Calculated properties

[PBE0] calcium magnesium oxide Ca3MgO4 [Cmmm]: cell volume per atom = 13 Å³ per atom
[r2SCAN] La3AsSe3 [R3c]: cell volume per atom = 27 Å³ per atom
[r²SCAN+rVV10] Nb6Sb4HTe10 [Cm], no spin: cell volume per atom = 23 Å³ per atom
[r2SCAN] GaCsS2-mC16: cell volume per atom = 32 Å³ per atom; vs measured: volume 30.83 Å³/atom (diffraction)
[r²SCAN+rVV10] cesium bismuth oxide Cs3BiO [Cm]: cell volume per atom = 40 Å³ per atom
[r2SCAN] barium strontium silicide Ba2SrSi4 [P4_2/mnm]: cell volume per atom = 30 Å³ per atom
[r²SCAN+rVV10] vanadium manganese tin antimonide VMn5Sn10Sb2 [F222]: cell volume per atom = 21 Å³ per atom
[r2SCAN] yttrium hafnium platinum germanide YHf6Pt7Ge7 [R3]: cell volume per atom = 20 Å³ per atom